Computed values

Crystal  Symmetry  System  Method  Remark  Result  measured
Li3Al2GaO6  C2/m  (010) surface, 4.3 Å film  HSE06@PBE  -  CBM depth below vacuum 2.6 eV  -
PbCdTe<sub>2</sub>  #166  Al<sub>Pb</sub> defect, 25% Al-doped  DFT-PBE  -  DOS within ~0.4 eV of E<sub>F</sub> 0.187 states/eV per atom  -
Ga<sub>5</sub>P<sub>4</sub>As  #160  -  DFT-PBEsol  -  atomic volume 21 Å³/atom  -
Zr<sub>6</sub>CoInSb  #189  -  DFT-PBEsol  -  DOS within ~0.4 eV of E<sub>F</sub> 0.984 states/eV per atom  -
CoPd  #166  -  WC  -  magnetic moment per atom 1.1 μB per atom  CoPd (alloy, Fm-3m): saturation moment per atom 1.165 μB (magnetic induction)
AuCuSn<sub>2</sub>(10-10) slab  #164  3.7-Å-thick slab  optB88-vdW  doubtful: it includes the strain energy of another functional's geometry  E<sub>surf</sub> 0.8 J/m^2  -
Ge<sub>7</sub>Si  #146  Sb<sub>Ge</sub> defect (site 2 of 3), 7.14% Sb-doped  DFT-PBEsol  -  DOS within ~0.4 eV of E<sub>F</sub> 0.304 states/eV per atom  -
Si3C  R3m  (11-20) surface, 4.9 Å film  DFT (r2SCAN)  -  DOS within ~0.2 eV of E<sub>F</sub> 0.376 states/eV per atom  -
In<sub>4</sub>AlP<sub>5</sub>(100) slab  #44  8.3-Å-thick slab  PBE+D3  -  ionisation energy 5.3 eV  -
RbAgF<sub>3</sub>  #221  neutral V<sub>Ag</sub> defect, 35-atom cell, chemical potentials of the pure elements  DFT (r2SCAN)  -  E<sub>f</sub> 2.1 eV  -
Pt<sub>4</sub>Se<sub>7</sub>Te  #8  ultrathin sheet, 1-layer slab  optB88-vdW  doubtful  ionisation energy 5.0 eV  -
bismuth antimonide(11-20) slab  #160  4.5-Å-thick slab  PBE0@PBE  doubtful: the step to a band edge, which was taken from another method's bands, may not hold here  ionisation energy 4.7 eV  -
SiC  R-3m  Ga substituting for Si, 12.5% Ga  DFT (r2SCAN)  -  computed gap between the highest occupied and lowest unoccupied levels 0.000 eV  -
ZnSiPAs(11-20) slab  #160  9.7-Å-thick slab  DFT-PBEsol  -  DOS within ~0.2 eV of E<sub>F</sub> 0.244 states/eV per atom  -
Cs2CdHgCl6  Fm-3m  -  DFT (r2SCAN)  doubtful  harmonic average of the effective mass of holes over crystal directions 0.593 m_e  -
TaWMoS<sub>6</sub>  #8  ultrathin sheet, N = 2 layers  r²SCAN+D3(BJ)  -  vacuum work function 5.9 eV  -